Calculated properties

monoclinic ordered Mg0.5Cd0.25Hg0.25Te (space group No. 8) by HSE06@PBE → calculated smallest direct gap 1.612 eV
Ta2O5 (space group Cmmm) by AM05 → calculated smallest direct gap 2.765 eV [measured: Ta2O5 (Amm2): band gap 4.0 eV (powder, diffuse reflectance)]
SrCl2 (space group Pnnm) by GGA-PBE → calculated smallest direct gap 5.431 eV [measured: SrCl2 (Fm-3m): band gap 7.5 eV]
hexagonal ordered InSe0.5S0.5 (space group No. 186), nanosheet, thickness 1 layer by HSE06@PBE → calculated smallest direct gap 2.534 eV
monoclinic CdZn2SSe2 (space group No. 8) by HSE06@PBE → calculated smallest direct gap 1.854 eV
orthorhombic ordered MoSe0.5Te1.5 (space group No. 31), nanosheet, 2 monolayers by HSE → calculated smallest direct gap 1.347 eV
zincblende boron monoarsenide(110) surface, 15.3 Å thick film by HSE → calculated smallest direct gap 2.230 eV [measured: bulk BAs (F-43m): smallest direct gap 4.12 eV (298 K, ellipsometry)]
tetragonal Cs2TiBrICl4(100) surface (space group No. 107), 3.7 Å thick film by B3LYP → calculated smallest direct gap 3.115 eV